Calculations on NaCaMnTiSi<sub>2</sub>O<sub>8</sub>F [P2<sub>1</sub>/c] with r²SCAN+U yield a volume of 12 Å³/atom.

With HSE, we obtain for DyTiO<sub>3</sub>Cl [C2/m] (remark: 4f moments left out) a magnetic moment of 0.0 μB/atom.

With r²SCAN, we obtain for Al<sub>2</sub>SiTe [I-42d] a density of 3.29 g/cm³, an energy above competing phases of 37 meV/atom and a cohesive energy of 3.73 eV/atom.

With the Boltzmann equation for a metal (on r²SCAN's electron-phonon coupling, with PBEsol's spin-orbit correction), we obtain for Th<sub>4</sub>N [Pm-3m] a mean free path of electrons at 300 K in r2SCAN, with any correction for spin-orbit coupling of 5.9 nm, a phonon-limited resistivity at 300 K of 27.64 μΩ cm, a resistivity at 300 K of a square wire 8 nm wide in r2SCAN, with any correction for spin-orbit coupling of 47.0 μΩ cm, a Drude lifetime of the electrons at 300 K in r2SCAN, with any correction for spin-orbit coupling of 9.3 fs, a ratio of the highest to the lowest resistivity by direction in r2SCAN, with any correction for spin-orbit coupling of 1.00 and a phonon-limited resistivity at 300 K along the best direction in r2SCAN, with any correction for spin-orbit coupling of 27.64 μΩ cm.

With r²SCAN, we obtain for chalcopyrite BeSnP<sub>2</sub> (temperature: 300, carriers: holes, doping: 19) a polar phonon's effective energy of 39 meV and a longitudinal modulus, as AMSET was given it of 153 GPa.

Calculations on CrRu<sub>3</sub> [P6<sub>3</sub>/mmc] with r²SCAN yield a root-mean-square Fermi velocity of 4.05 10⁵ m/s, a plasma frequency along a of 4.64 eV, a plasma frequency along b of 4.64 eV and a plasma frequency along c of 5.70 eV.

With Boltzmann equation in PET-OMat, on a structure that the potential relaxed and DFT didn't, we obtain for ScVO<sub>3</sub> [Ibca] (temperature: 300) (remark: without scattering by spins) a lattice thermal conductivity along b at 300 K by the Boltzmann equation in a learned potential of 10.91 W/(m K) and a lattice thermal conductivity along c at 300 K by the Boltzmann equation in a learned potential of 10.57 W/(m K).

With r²SCAN+rVV10, we obtain for Sc<sub>5</sub>SbTe<sub>4</sub> [I4/m] a magnetic moment of 0.0 μB/atom.

Calculations on ε-silver vanadium oxide (gap: HSE06, wavelength: 589, thickness: 500) with r²SCAN+D4 yield a calculated Kane energy of the transition across the least direct gap of 0.09 eV.

Calculations on Tl2BeCl4 [Pnma] with r²SCAN+rVV10 yield a formation energy of -1.5 eV/atom.

With r²SCAN, we obtain for Pt3Cu [Cmmm] a root-mean-square Fermi velocity of 6.40 10⁵ m/s, a plasma frequency along a of 7.24 eV, a plasma frequency along b of 6.82 eV and a plasma frequency along c of 8.10 eV.

With r²SCAN, we obtain for LaMgAg [P-62m] a formation energy of -0.3 eV/atom.

Calculations on luzonite-type Ga<sub>0.75</sub>Al<sub>0.25</sub>As with r²SCAN yield a shear modulus of 47 GPa and a Young's modulus of 116 GPa.

With DD-r²SCANH with spin-orbit coupling, we obtain for M'-yttrium tantalate [P2/c] a calculated band gap of 6.6 eV. When it is measured, the optical gap is 5.1 eV (at an unstated temperature, from absorption and luminescence, on a powder).

Calculations on La<sub>2</sub>CdO<sub>4</sub> [Fd-3m] with strained cells' levels (r²SCAN, without spin-orbit coupling) yield an electrons' deformation potential of 2.4 eV.

With optB86b-vdW, we obtain for 1T-PdSe2 [P-3m1] a volume of 20 Å³/atom. In the lab, PdSe2 (Pbca) shows a volume of 21.20 Å³/atom (diffraction).